* alpha-Zr₂N₂S, -0.8% uniaxial deformation along [0001]: MACE-MPA-0+D3(BJ) (machine-learned potential) energy relative to the unstrained cell 0.701 meV/atom, uniaxial stress, positive in tension -1.931 GPa
* rhombohedral Li₂MgHgN₂ in R3m, #160: PET-OMat-S (machine-learned potential) lowest optical phonon at the zone centre (negative if imaginary) 106.0 cm⁻¹
* trigonal CdZn₄Te₅ in P3m1, #156: DFT (r2SCAN) lowest optical phonon at the zone centre (negative if imaginary) 15.58 cm⁻¹
* rhombohedral Al₅N₂As₃ in R3m, #160: DFT-PBEsol formation energy -0.43 eV/atom
* trigonal Pt₃Hg₂ in P3̄m1, #164: DFT-PBEsol volume 16.8 Å³/atom
* rhombohedral GeSi₇C₂ in R3m, #160, at 2 GPa: hybrid DFT (HSE06) density of states within about 0.2 eV of the Fermi level 0.041 states/eV per atom
* tetragonal Zr₃Sc₃Ru₂Pd₄ in I4/mmm, #139, under biaxial strain of +0.8% in the (110) plane: hybrid DFT (HSE06) calculated band gap 0.00 eV
* rhombohedral RbGeP in R3m, #160: DFT-PBEsol elastic constant C13 15.79 GPa, elastic constant C33 75.42 GPa, elastic constant C44 22.85 GPa, Poisson's ratio (Hill average) 0.223, longitudinal speed of sound in a polycrystal 4.268 km/s, transverse speed of sound in a polycrystal 2.548 km/s
* tetragonal NaLiAg₂HfS₄ in P4̄2m, #111: DFT-PBEsol (remark: doubtful) hole mass (harmonic mean over directions) 0.900 m_e
* tetragonal Sr₄PbS₅ in I4/mmm, #139: DFT-PBEsol static dielectric constant 33.5
* hexagonal BaAgP in P6₃/mmc, #194: PBEsol+D3(BJ) volume 24.0 Å³/atom; vs observed: volume = 25.76 Å³/atom (diffraction)
* rhombohedral Zn₆S₅Se in R3m, #160: r²SCAN+D3(BJ)-ATM (remark: doubtful: it includes the strain energy of another functional's geometry) formation energy -0.99 eV/atom
* orthorhombic Hg₂Cd₂SeTe₃ in Amm2, #38: PET-OMat-S (machine-learned potential) shear modulus (Hill average) 13.24 GPa, Young's modulus (Hill average) 35.32 GPa, Poisson's ratio (Hill average) 0.334, longitudinal speed of sound in a polycrystal 2.873 km/s, transverse speed of sound in a polycrystal 1.434 km/s, elastic Debye temperature 146.3 K
* tetragonal Li₂MgZnAs₂ in P4̄m2, #115: mBJ (remark: doubtful) mean electron effective mass 0.37 m_e
* PbSi4GeC4 in Cm: hybrid DFT (HSE06) formation energy 0.35 eV/atom
* orthorhombic Ir₆Cu₃MgZn₂ in Cmm2, #35: r²SCAN+rVV10+SOC density of states within about 0.4 eV of the Fermi level 0.662 states/eV per atom